Simulation summary

MACE-MPA-0 (machine-learned potential) run on SnCu3 in P-3m1, at 2 GPa finished: volume per atom = 15.6 A^3/atom [lab value: SnCu3 (Cmcm) at ambient pressure: volume = 14.29 Å³/atom (293 K, diffraction)]
DFT-LDA run on InLiO in P4/mmm, -0.8% biaxial strain in the (110) plane finished: volume per atom = 12.6 A^3/atom
PET-OMat-S (machine-learned potential) run on InAg5 in Pmm2 finished: volume per atom = 18.8 A^3/atom
PET-OMat-S (machine-learned potential) run on InRb3 in Fm-3m, at 6 GPa finished: volume per atom = 36.2 A^3/atom
DFT (PBE) run on Hf2BiKO6 in Amm2 finished: volume per atom = 14.2 A^3/atom
DFT-LDA run on ordered ZnSe0.4Te0.6 in I-4m2, +1.5% uniaxial strain along [001] finished: volume per atom = 25.6 A^3/atom
r2SCAN meta-GGA run on TiNb2HfSi4 in R3m finished: volume per atom = 17.4 A^3/atom
DFT (PBE) run on Fe2Mo2NbSc in Imm2, -0.5% uniaxial strain along [010] finished: volume per atom = 15.4 A^3/atom
DFT (PBE) run on Hg2ZnTe3 in C2 finished: volume per atom = 31.8 A^3/atom
EAM (force field) run on Cu3NiPt in R3m, +2% biaxial strain in the (0001) plane finished: volume per atom = 12.4 A^3/atom
r2SCAN meta-GGA run on h-ScN finished: volume per atom = 13.4 A^3/atom [lab value: ScN (Fm-3m): volume = 10.94 Å³/atom (diffraction)]
PET-OMat-S (machine-learned potential) run on NiPtFe3 in P4mm, +2.4% uniaxial strain along [001] finished: volume per atom = 12.6 A^3/atom
MEAM (force field) run on Ni2Pt in Immm, -2% uniaxial strain along [100] finished: volume per atom = 12.2 A^3/atom
r2SCAN meta-GGA run on Co4RuSi10 in C2/m finished: volume per atom = 12.9 A^3/atom
r2SCAN meta-GGA run on NbTiSi4 in C2/m finished: volume per atom = 14.6 A^3/atom
DFT-LDA run on BN in Fmm2, -2.4% biaxial strain in the (010) plane finished: volume per atom = 8.4 A^3/atom [lab value: unstrained BN (F-43m): volume = 5.91 Å³/atom (diffraction)]
DFT (PBE) run on WVO5 in I4mm finished: volume per atom = 16.9 A^3/atom
PET-OMAD-S+D3(BJ) (machine-learned potential) run on ilmenite-type TiMgO3 finished: volume per atom = 10.0 A^3/atom [lab value: volume = 10.25 Å³/atom (diffraction)]
DFT (PBE) run on PdGe in Pmma finished: volume per atom = 18.2 A^3/atom [lab value: PdGe (Pnma): volume = 15.75 Å³/atom (diffraction)]
PBE+D3(BJ) run on LuS in F-43m finished: volume per atom = 25.7 A^3/atom [lab value: LuS (Fm-3m): volume = 18.85 Å³/atom (diffraction)]
SevenNet-0 (machine-learned potential) run on Sn3CuAu2 in R-3c finished: volume per atom = 22.4 A^3/atom
Vashishta (force field) run on zinc-blende InP in F-43m finished: volume per atom = 25.3 A^3/atom [lab value: volume = 25.41 Å³/atom (diffraction)]
r2SCAN meta-GGA run on Ag in Im-3m finished: volume per atom = 17.4 A^3/atom [lab value: Ag (Fm-3m): volume = 17.05 Å³/atom (293 K, diffraction)]
DFT (PBE) run on Ni2HfCaC2 in P-4m2, -3% biaxial strain in the (001) plane finished: volume per atom = 14.0 A^3/atom
DFT (PBEsol) run on Cu7Ir in P4/mmm, -1.5% uniaxial strain along [110] finished: volume per atom = 11.8 A^3/atom
PET-OMAD-S+D3(BJ) (machine-learned potential) run on ordered Sc0.75Al0.25N in C2/m finished: volume per atom = 10.2 A^3/atom
LAK run on V4BiLiO12 in P-1, at 5 GPa finished: volume per atom = 11.6 A^3/atom
DFT (PBEsol) run on Sn2Ag2Ni3Au in Pmm2 (remark: doubtful: it relaxed to a cell whose proportions differ from the given one's by over 8%) finished: volume per atom = 15.1 A^3/atom
DFT (PBE) run on Al3Ga2YN6 in Cm finished: volume per atom = 12.2 A^3/atom
DFT-LDA run on Si2CGe in P-6m2, at 2 GPa finished: volume per atom = 17.8 A^3/atom
DFT (PBEsol) run on GaCoNa2O4 in C2/m, +1.6% uniaxial strain along [010] finished: volume per atom = 9.9 A^3/atom
revTPSS run on In3P2As in P3m1 finished: volume per atom = 26.8 A^3/atom